First-principles data

chalcopyrite AgGaS₂
functional: GGA-PBE
atomic volume: 22 Å^3/atom
lab value: volume 21.30 Å³/atom (diffraction)

MnFeCoNi in Pmm2
functional: GGA-PBEsol
net spin moment: 0.0 Bohr magnetons per atom
lab value: MnFeCoNi (fcc, Fm-3m): saturation moment per atom 0.19 μB (as-cast, not at 0 K)

InGaPAs in Pmm2, +1% biaxial strain parallel to (100)
functional: PBE+D3(BJ)
E_strained − E_unstrained: 2.124 meV per atom
avg. in-plane stress (+ = tension): 1.376 GPa

Al4TeSeS2 in P3m1, +1.5% biaxial strain in the (0001) plane
functional: PBE+D3(BJ)
lowest q = 0 optical phonon frequency ν_opt (minus sign if imaginary): 25.72 cm^-1